DFT-r2SCAN gives TaCoNiAl (space group #166) (2/2 SL) a volume of 13 Å³ per atom.

DFT-r2SCAN predicts that Cs2BiSbTe4 (space group #6) (2/2 SL) has a volume of 41 Å³ per atom.

DFT-PBEsol predicts that CeAgOS (space group #129) has a volume of 17 Å³ per atom.

OFR2 gives ScSbIn2O6 (space group #146) (2/2 SL) a volume of 13 Å³ per atom.

Experimentally, CaZrO3 (Pm-3m) has a volume of 12.99 Å³/atom (diffraction). DFT-PBEsol gives cubic CaZrO3 a volume of 14 Å³ per atom.

DFT-PBEsol predicts that CrFeSi2 (space group #225) has a volume of 11 Å³ per atom.

MACE-MPA-0 (machine-learned potential) predicts that Ca4CdSnPb (space group #166) (2/2 SL) has a volume of 32 Å³ per atom.

r2SCAN+D3(BJ) predicts that TiBrClI2 (space group #65) (2/2 SL) has a volume of 31 Å³ per atom.

DFT-PBEsol gives ZnGa2Se2S2 (space group #35) (1/1 SL) a volume of 22 Å³ per atom.

WC gives CuNiO2 (space group Pmmm) (1 + 1 superlattice) a volume of 10 Å³ per atom.

MACE-MPA-0 (machine-learned potential) gives SrCu2O2 (space group #141) a volume of 15 Å³ per atom.

DFT-r2SCAN gives Nb2Ir3Ru3 (space group P-6m2) (1 + 1 superlattice) a volume of 15 Å³ per atom.

DFT-PBEsol gives MoCoRhAl3 (space group #51) (2/2 SL) a volume of 13 Å³ per atom.

PET-MAD-S 1.6 (machine-learned potential) gives B2 IrAl (space group #221) a volume of 13 Å³ per atom.

DFT-r2SCAN predicts that InGa3P2As2 (space group #115) has a volume of 23 Å³ per atom.

DFT-PBEsol predicts that CsKCAs2 (space group C2/m) (4 + 4 superlattice) has a volume of 35 Å³ per atom.

rigid-ion Morse (force field) predicts that SrCaTi2O6 (space group #123) (2/2 SL) has a volume of 12 Å³ per atom.

DFT-PBEsol gives BaSrZr2As4 (space group #164) (2/2 SL) a volume of 25 Å³ per atom.

SevenNet-0 (machine-learned potential) predicts that BaNiPdGa (space group #10) (1/1 SL) has a volume of 23 Å³ per atom.

DFT-PBEsol gives Y4CdPdAg2 (space group P4/nmm) (2 + 2 superlattice) a volume of 23 Å³ per atom.

DFT-HSE06 predicts that Ca2CdZnSe2S2 (space group #25) (1/1 SL) has a volume of 29 Å³ per atom.

MACE-MPA-0 (machine-learned potential) predicts that ZnGePSb (space group #9) has a volume of 24 Å³ per atom.

PET-MAD-S 1.6 (machine-learned potential) predicts that Mo3W3Ge2 (space group #155) (1/1 SL) has a volume of 15 Å³ per atom.

DFT-r2SCAN predicts that Nb4Se3S3 (space group P-1) (2 + 2 superlattice) has a volume of 20 Å³ per atom.